Formula  Symmetry  System  Method  Remark  Result  lab value
LiZnSn2  P-3m1  -  DFT-PBEsol  -  lowest optical phonon at the zone centre (negative if imaginary) 80.33 cm⁻¹  -
tetragonal Pb₂ZrSnO₆  P4/mmm  -  SevenNet-l3i5 (machine-learned potential)  without LO-TO splitting  top optical phonon 712 cm-1  -
Ru2CoIrSi8  R3m  -  DFT-PBE  -  density of states within about 0.4 eV of the Fermi level 0.417 states/eV per atom  -
tetragonal PtNiCu₆  P4/mmm  +4.5% biaxial strain parallel to (001)  DFT-PBEsol  -  computed band gap 0.0 eV  -
tetragonal YPbPS  P4/mmm  -1.2% biaxial strain parallel to (001)  DFT-PBE  -  volume 24 Å³/atom  -
rhombohedral Rb₄PtPdF₁₂  R-3m  -0.8% biaxial strain parallel to (0001)  DFT-PBE  -  strain normal to the (0001) plane 0.708 %  -
orthorhombic ordered Ga₀.₅Al₀.₅P₀.₅As₀.₅  Pmm2  -  HSE03  -  computed band gap 1.9 eV  -
ZrPtS4  P2/m  -  PBE+D3(BJ)  -  hole mass (harmonic mean over directions) 0.527 m_e  -
columbite titania  -  -  vdW-DF  -  computed smallest direct gap 2.578 eV  TiO2 (anatase, I41/amd): smallest direct gap 3.98 eV (experiment quoted from earlier work)
In2TeS  P21/m  -  PET-MAD-S 1.6 (machine-learned potential)  -  energy of formation -0.5 eV/atom  -
rock-salt VC  Fm-3m  -  PET-OMAD-S (machine-learned potential)  -  volume 9 Å³/atom  volume 9.14 Å³/atom (diffraction)
rock-salt VO  Fm-3m  -  DFT-PBEsol  -  density of states at the Fermi level 1.078 states/eV per atom; mean Fermi velocity 4.748 10⁵ m/s  -